Calculations on Mg3STe2 (space group Imm2) with PBEsol yield a compression modulus of 42 GPa.
Calculations on Ag4Au5Zn (space group P2/m) with BEEF-vdW yield a D(E) averaged from about 0.2 eV below to about 0.2 eV above EF of 0.274 states/eV per atom.
With PET-OMat-S (machine-learned potential), we obtain for NaMnBi (space group P4/nmm) a volume per atom of 29.6 Å³/atom.
With PET-OMat-S (machine-learned potential), we obtain for RbKAuAs (space group P2_1/m) a shear modulus (VRH average) of 7.76 GPa, a Young's modulus E in the Hill approximation of 20.32 GPa, a polycrystalline Poisson's ratio ν (Hill average) of 0.309, a longitudinal acoustic velocity (polycrystalline average) of 2.368 km/s, a vt (polycrystal) of 1.245 km/s and an elastic Debye temperature θD of 129.4 K.
With SOGGA, we obtain for SmLa2O4Cl (space group P4/mmm) a volume per atom of 17.9 Å³/atom.
Calculations on HfMoO5 (space group Amm2) (under an applied pressure of 2 GPa) with LAK (remark: doubtful: the average over energy may be far from the value at the Fermi level itself, and can even change the other way) yield a D(E) averaged from about 0.2 eV below to about 0.2 eV above EF of 0.383 states/eV per atom.
With r²SCAN+D3(BJ), we obtain for ZrPt2S2Se4 (space group P3m1) a calculated band gap of 0.00 eV.
In experiments on USbTe (tetragonal P4/nmm), the ordered moment is 1.93 μB (single crystal, for U, magnetization). Calculations on USbTe (space group I4/mmm) with HSE06 yield a D(E) averaged from about 0.2 eV below to about 0.2 eV above EF of 0.343 states/eV per atom, a degree of spin polarisation around EF of 58.08 % and a highest spin magnetic moment among all atomic sites of 2.609 μ_B.